Comparing methods with experiment: lattice constant a

### YbCd2Sb2 (P-3m1)
| source | value | notes |
|---|---|---|
| experiment | 4.651 Å | single crystal, single-crystal X-ray diffraction |
| DFT-r2SCAN | 4.665 Å | calculated |

### skippenite (Bi2Se2Te) (R-3m)
| source | value | notes |
|---|---|---|
| experiment | 4.183 Å | skippenite |
| experiment | 4.218 Å | tetradymite type |
| HSE06+D3 | 4.216 Å | calculated |
| PBE+D3(BJ) | 4.23 Å | calculated |
| rVV10 | 4.326 Å | calculated |
| rev-vdW-DF2 | 4.263 Å | calculated |
| r²SCAN+D3(BJ) | 4.235 Å | calculated |
| r²SCAN+rVV10 | 4.236 Å | calculated |

### Ba2CaWO6 (Fm-3m)
| source | value | notes |
|---|---|---|
| experiment | 8.388 Å | - |
| DFT-PBEsol | 8.387 Å | calculated |
| DFT-HSE06 | 8.395 Å | calculated |
| DFT-r2SCAN | 8.405 Å | calculated |

### tetragonal Mg2TiO4
| source | value | notes |
|---|---|---|
| experiment | 5.974 Å | tetragonal qandilite, low-temperature form synthesized at 773 K |
| experiment | 5.975 Å | powder diffraction |
| DFT-r2SCAN | 5.974 Å | calculated |

### Cs4CdNi3F12 (R-3m)
| source | value | notes |
|---|---|---|
| experiment | 6.21 Å | diffraction |
| PBE+U | 6.301 Å | calculated |
| DFT-r2SCAN | 6.202 Å | calculated |

### mu-Mo6Co7
| source | value | notes |
|---|---|---|
| experiment | 4.767 Å | W6Fe7 type (D8_5), ideal composition, hexagonal axes, X-ray diffraction |
| experiment | 4.762 Å | rhombohedral, X-ray diffraction |
| experiment | 4.77 Å | μ hR13 |
| DFT-r2SCAN | 4.755 Å | calculated |
| DFT-PBEsol | 4.688 Å | calculated |

### Li2AgSn2 (I41/amd)
| source | value | notes |
|---|---|---|
| experiment | 4.563 Å | single crystal, single-crystal X-ray diffraction |
| DFT-PBEsol | 4.551 Å | calculated |

### Yb4Rh7Sb6 (Im-3m)
| source | value | notes |
|---|---|---|
| experiment | 8.652 Å | 293 K, diffraction |
| experiment | 8.659 Å | single crystal, single-crystal X-ray diffraction |
| DFT-r2SCAN | 8.718 Å | calculated |